Calculations on Sc3In2N5 (I4/mmm) with GGA-PBEsol yield a mean electron effective mass of 0.28 electron masses.
With LDA (VWN), we obtain for a (001) thin film of NiFe (slab thickness ca. 8 Å, Miller indices {311} in the underlying cubic lattice, Ru substitution at the outermost Fe positions) a net magnetic moment of 1.01 μB per atom.
Calculations on a neutral O vacancy (3-fold site) in PbGeO4 (Cmmm) (24-atom cell, from the pure elements) with SevenNet-l3i5+D3(BJ) (machine-learned potential) yield a formation energy of 1.91 eV.
With DFT-LDA, we obtain for O<sub>i</sub> (q = 0) in barium aluminum tantalate (Ba<sub>2</sub>AlTaO<sub>6</sub>) (P4/mmm) (30-atom cell, μ<sub>i</sub> = μ<sub>i</sub>(pure element)) a formation energy of 1.03 eV.
With r²SCAN, we obtain for GeSi3C3Sn (P3m1) a density of states within about 0.4 eV of the Fermi level of 0.124 states/eV per atom.
Calculations on BiSbTe3 (Cm) with r²SCAN+D3(BJ) yield a volume of 33.9 Å³ per atom.
Calculations on K<sub>2</sub>AgVS<sub>4</sub> (Fddd) with revPBE (remark: doubtful: it includes the strain energy of another functional's geometry) yield a formation energy of -0.91 eV per atom.
With GGA-PBE, we obtain for Sc<sub>Hf</sub> (next to 4 S and 2 Se) in Hf<sub>3</sub>ZrS<sub>5</sub>Se<sub>3</sub> (Cm) (1 out of 6) a theoretical widest gap near the Fermi level of 0.348 eV and a theoretical gap between filled and empty levels of 0.000 eV.
Calculations on the CaPbTe<sub>2</sub>(11-20) surface (R-3m) (slab thickness = 9.0 Å) with PBE0@PBE yield an electron affinity of 2.66 eV.
With GGA-PBEsol, we obtain for P<sub>C</sub> (next to 6 Mo) in ordered W<sub>0.25</sub>Mo<sub>0.75</sub>C (P-6m2) (1 out of 12) a lattice constant a of 5.848 Å, a lattice constant c of 2.848 Å, a mean distance from the doped site to its 6 nearest neighbours of 2.296 Å and a change in volume per atom of 3.248 %.
With DFT-LDA, we obtain for the AuIn<sub>2</sub>(111) surface (Fm-3m) (slab thickness = 15.5 Å) (remark: doubtful: it includes the strain energy of another functional's geometry) a surface energy of 0.73 J/m².
When Mo0.5W0.5Se2 (monolayer, P63/mmc) is measured, the optical gap is 1.65 eV (monolayer, 12 K, photoluminescence). Calculations on a neutral W-on-Se antisite (site 4 of 4) in WMoSe4 (C2/m) (24-atom cell) with r²SCAN+rVV10 yield a theoretical widest gap near the Fermi level of 0.647 eV and a theoretical gap between filled and empty levels of 0.000 eV.
Calculations on ordered Si<sub>0.5</sub>Sn<sub>0.5</sub> (P6<sub>3</sub>/mmc) with GGA-PBE yield a theoretical band gap of 0.00 eV.
With r²SCAN+D3(BJ), we obtain for the (010) surface of GaAl2P2As (Imm2) (9.8 Å film) an ionization potential of 5.64 eV.
With revPBE+D3(BJ), we obtain for the SrAgAs(11-20) surface (P6<sub>3</sub>/mmc) (slab thickness = 8.9 Å) an electron affinity of 3.16 eV.
Calculations on the VAl(110) surface (P4/mmm) (slab thickness = 11.3 Å) with GGA-PBE yield a surface energy of 1.81 J/m².
With GGA-PBE, we obtain for Bi<sub>Te</sub> (q = 0) in a sheet of Bi<sub>2</sub>Te<sub>2</sub>Se (35 atoms per supercell) a net spin moment of the cell of 0.999 μB and a largest spin moment on one atom of 0.091 μB.
With GGA-PBE, we obtain for CeRh2P2 (P4/nmm) a density of states within about 0.2 eV of the Fermi level of 1.129 states/eV per atom.
With GGA-PBEsol, we obtain for CuZr (R-3m) a volume of 16.8 Å³ per atom.
With r²SCAN, we obtain for N<sub>O</sub> in stishovite (silica) (+1% equibiaxial strain parallel to (001), N doping level 3.12%) a net spin moment of the cell of 1 μB and a largest spin moment on one atom of 0.590 μB.
With r²SCAN, we obtain for a neutral Mg-on-Pb antisite in Mg4PbP2As2 (P4/mmm) (36-atom cell, from the pure elements) a formation energy of -0.38 eV.
Calculations on NaTh<sub>3</sub> (Pm-3m) with PET-OMat-S (machine-learned potential) yield a lowest optical phonon at the zone centre (negative if imaginary) of 62.03 cm⁻¹.
Calculations on Zn<sub>4</sub>CdHgS<sub>6</sub> (Pm) with GGA-PBEsol yield a hole mass (harmonic mean over directions) of 0.317 m_e and an energy of mixing from Cd5HgS6 and Zn5HgS6 in the Pm structure of 7.419 meV/atom.
With PET-OMat-S (machine-learned potential), we obtain for the Ca<sub>2</sub>InN(001) surface (Cmcm) (slab thickness = 5.0 Å) a surface energy of 0.50 J/m².
Calculations on calcite-type gallium borate with HSE06@PBE yield a theoretical widest gap near the Fermi level of 5.593 eV and a theoretical gap between filled and empty levels of 5.593 eV.
Calculations on the (110) surface of RuFe2Pd (P4/mmm) (8.4 Å film) with GGA-PBEsol (remark: not the ground state) yield a density of states within about 0.2 eV of the Fermi level of 1.463 states/eV per atom, a spin polarisation near the Fermi level of -6.93 % and a largest spin moment on one atom of 3.018 μB.
Calculations on a sheet of ZrSnS4 (P2/m) (2 layers) with r²SCAN+D3(BJ) yield an electron affinity of 6.33 eV.
Calculations on the alpha-LiSiNO(100) surface (slab thickness = 10.5 Å) with GGA-PBE yield a surface energy of 1.52 J/m².
With r²SCAN, we obtain for Vac<sub>Ti</sub> (q = 0) (site 1 of 2) in HfTi<sub>2</sub>VO<sub>8</sub> (Pm) (24 atoms per supercell) a net spin moment of the cell of 2 μB.
With GGA-PBE, we obtain for the ZrBrCl(100) surface (P4/nmm) (slab thickness = 9.3 Å) a mean distance to the nearest neighbour of 2.596 Å, a distance between the film's outermost nuclei of 8.174 Å and a shortest distance between two atoms of 2.508 Å.
With r²SCAN, we obtain for the HgP<sub>4</sub>(010) surface (P2<sub>1</sub>/c) (slab thickness = 13.0 Å) an ionization potential of 5.06 eV.
With MACE-MPA-0 (machine-learned potential), we obtain for GeSiS2O2 (C2) a formation energy of -1.35 eV per atom.